Calculated properties

Crystal	Space group	Case	Theory	Calculated direct band gap [eV]	experiment
Sn<sub>2</sub>GeSe<sub>6</sub>	C2/m, No. 12	-	HSE06@PBE	0.855	-
Al2CS	R3m	-	hybrid DFT (HSE06)	2.714	-
Y<sub>2</sub>Bi<sub>2</sub>Se<sub>3</sub>Te<sub>3</sub>	Cm, No. 8	nanosheet, 1-layer-thick film	PBE0@PBE	2.946	-
β-GaSe	P63/mmc	sheet, 3 layers	DFT-PBEsol	1.220	bulk GaSe (P63/mmc): smallest direct gap 1.97 eV (powder, diffuse reflectance)
periclase (MgO)	-	(110) surface plane, 8.9-Å-thick slab	HSE06@PBE	3.673	bulk MgO (rock-salt, Fm-3m): band gap 7.8 eV (approximate)
ordered CaCl<sub>1.5</sub>Br<sub>0.5</sub> (11-20)	P-6m2, No. 187	11.8-Å-thick slab	PBE0@PBE	6.132	-
TlGaAlP<sub>3</sub> (010)	Imm2, No. 44	4.0-Å-thick slab	DFT-PBE	1.367	-
In<sub>2</sub>GaAlP<sub>4</sub> (11-20)	P3m1, No. 156	10.1-Å-thick slab	DFT (r2SCAN)	1.952	-